SCAN run on LiAlTiSe₄ (space group #82) (remark: doubtful) finished: directional harmonic mean hole mass ⟨1/m_h*⟩⁻¹ = 1.267 mₑ
HSE06 hybrid DFT run on A15 V₃Pd, +1% uniaxial strain along [111] finished: cell volume per atom = 13.5 Å³/atom [measured: unstrained V3Pd (Pm-3n): volume 13.96 Å³/atom (diffraction)]
WC run on AgCuIn (space group #187) (remark: doubtful: it includes the strain energy of another functional's geometry) finished: ΔE_f = 0.05 eV per atom
MACE-MPA-0 (machine-learned potential) run on Fe₃Pt₂Ni₅ (space group #156) finished: bulk modulus = 191 GPa
SCAN+rVV10 run on β-arsenic(III) telluride, +1.6% uniaxial strain along [0001] finished: theoretical E_g (direct) = 0.280 eV [measured: unstrained As2Te3 (C2/m): band gap 1.0 eV (298 K)]
r2SCAN meta-GGA run on LiSr2AgP2 (space group Pmma) finished: cell volume per atom = 22.8 Å³/atom
HSE06 hybrid DFT run on RbBaTeF (space group P4/nmm) finished: cell volume per atom = 32.6 Å³/atom
r2SCAN meta-GGA run on CsCl-type thallous bromide finished: directional harmonic mean hole mass ⟨1/m_h*⟩⁻¹ = 0.412 mₑ [measured: hole mass 0.7 m_e (cubic, polaron)]
MACE-MPA-0 (machine-learned potential) run on MnCo₂Pt₈ (space group #12) finished: bulk modulus = 237 GPa
r2SCAN meta-GGA run on Ta₄IrCu₃ (space group #47) finished: longest Ir bond length in the first coordination shell = 2.795 Å
GGA-PBEsol run on WMoIrCu (space group #25), at 5 GPa finished: cell volume per atom = 13.8 Å³/atom
HSE06 hybrid DFT run on CaNiO (space group P42/mmc) finished: elastic constant C44 = 35.49 GPa, VRH Poisson's ratio = 0.278, polycrystalline longitudinal elastic wave velocity v_l = 6.254 km/s, transverse elastic wave velocity in the polycrystal = 3.469 km/s, Debye temperature from elastic wave velocities = 470.7 K